compound & symmetry & system & functional & remark & result & experimental value \\
\hline
alpha-Sn & Fd$\bar{3}$m, No. 227 & - & HISS & - & density of states within about 0.4 eV of the Fermi energy 0.018 states/eV per atom & - \\
Sr2MgAu3Ga4 & P-4m2 & - & r²SCAN-L & - & density of states within about 0.4 eV of the Fermi energy 0.482 states/eV per atom & - \\
Fe2Si3 & P-3m1 & neutral Si vacancy (6-fold site), 30-atom cell & DFT (PBEsol) & - & density of states within about 0.4 eV of the Fermi energy 0.704 states/eV per atom; spin polarization ratio near the Fermi energy -7.53 %; maximum local spin moment 0.521 μB & - \\
MgLa2Si2 & P4/mbm & - & rVV10+SOC & - & density of states within about 0.4 eV of the Fermi energy 0.437 states/eV per atom & - \\
beta-SrSi$_2$ & I4$_1$/amd, No. 141 & - & optB88-vdW & - & density of states within about 0.4 eV of the Fermi energy 0.304 states/eV per atom & - \\
SnAu$_2$InBi intermetallic & P3m1, No. 156 & - & r²SCAN+D3(BJ)-ATM & - & density of states within about 0.4 eV of the Fermi energy 0.384 states/eV per atom & - \\
Fe2Pd5Pt & I4/mmm & - & DFT (r2SCAN) & - & density of states within about 0.4 eV of the Fermi energy 0.714 states/eV per atom; spin polarization ratio near the Fermi energy -42.46 %; maximum local spin moment 3.569 μB; element-resolved orbital moment for the most magnetic element 0.064 μB; formation energy referenced to the Pm$\bar{3}$m phases of FePd$_3$ and FePt$_3$ -8.548 meV/atom & - \\
Cr23C6 & Fm-3m & - & HISS & - & density of states within about 0.4 eV of the Fermi energy 0.486 states/eV per atom & - \\
SrZn$_3$Ga intermetallic & I4mm, No. 107 & - & DFT (r2SCAN) & - & density of states within about 0.4 eV of the Fermi energy 0.413 states/eV per atom & - \\
Cu10Sn3 & P63/m & - & DFT (LDA) & - & density of states within about 0.4 eV of the Fermi energy 0.225 states/eV per atom & - \\
IrCuIn$_4$ intermetallic & Fmmm, No. 69 & neutral iridium-site vacancy, 24-atom host supercell & hybrid DFT (HSE06) & - & density of states within about 0.4 eV of the Fermi energy 0.403 states/eV per atom & - \\
manganese nickel silicide (Mn$_2$Ni$_3$Si) & P6$_3$/mmc, No. 194 & - & DFT (PBEsol) & - & density of states within about 0.4 eV of the Fermi energy 0.712 states/eV per atom; spin polarization ratio near the Fermi energy -24.27 %; maximum local spin moment 3.456 μB & - \\
niobium carbide (NbC) & P$\bar{6}$m2, No. 187 & - & DFT (r2SCAN) & - & density of states within about 0.4 eV of the Fermi energy 0.718 states/eV per atom; shear modulus (VRH average) 95.42 GPa; Young's modulus E in the Hill approximation 257.0 GPa; elastic constant C$_{11}$ 475.3 GPa; elastic constant C$_{12}$ 168.6 GPa; elastic constant C$_{13}$ 134.5 GPa & NbC (B1, Fm-3m): shear modulus 188 GPa (300 K); NbC (Fm-3m): Young's modulus 488 GPa (room-temperature experiment of Brown et al. 1966) \\
TaCu2Zn3 & P4/mmm & neutral Cu-on-Ta antisite, 24-atom cell & DFT (PBEsol) & - & density of states within about 0.4 eV of the Fermi energy 0.373 states/eV per atom & - \\
HfNiCuIn intermetallic & P$\bar{3}$m1, No. 164 & neutral hafnium on the copper site, 32-atom host supercell & DFT (PBEsol) & - & density of states within about 0.4 eV of the Fermi energy 0.564 states/eV per atom & - \\
TaAu$_5$ intermetallic & P4/mmm, No. 123 & neutral gold-site vacancy (site 2 of 3), 24-atom host supercell & r²SCAN+SOC & - & density of states within about 0.4 eV of the Fermi energy 0.457 states/eV per atom & - \\
potassium titanium tantalum oxide (K$_3$TiTa$_2$O$_9$) & P$\bar{3}$m1, No. 164 & neutral titanium on the tantalum site, 30-atom host supercell & r²SCAN+D3(BJ) & - & density of states within about 0.4 eV of the Fermi energy 0.438 states/eV per atom & - \\
delta-Pd$_2$Al$_3$ & - & - & r²SCAN+SOC & - & density of states within about 0.4 eV of the Fermi energy 0.220 states/eV per atom & - \\
Sc$_4$CNSe$_2$ & P2/m, No. 10 & neutral carbon-site vacancy, 32-atom host supercell & r²SCAN+SOC & - & density of states within about 0.4 eV of the Fermi energy 0.339 states/eV per atom & - \\
Ti2Pd3Te8Se2 & P3m1 & neutral Te-on-Pd antisite (site 3 of 3), 45-atom cell & r²SCAN+rVV10+SOC & - & density of states within about 0.4 eV of the Fermi energy 0.529 states/eV per atom & - \\
SrCaIr2Si2 & P4mm & neutral Ir-on-Si antisite (site 2 of 2), 24-atom cell & hybrid DFT (HSE06) & - & density of states within about 0.4 eV of the Fermi energy 0.394 states/eV per atom & - \\
VCr3 & P4/mmm & - & r²SCAN-L & - & density of states within about 0.4 eV of the Fermi energy 0.634 states/eV per atom & - \\
ZrTi3Fe4 & P4/mmm & neutral Ti vacancy (site 3 of 3), 32-atom cell & DFT (r2SCAN) & doubtful & density of states within about 0.4 eV of the Fermi energy 0.451 states/eV per atom & - \\
Hf2WGa2 & P4/mbm & - & DFT (r2SCAN) & - & density of states within about 0.4 eV of the Fermi energy 0.514 states/eV per atom & - \\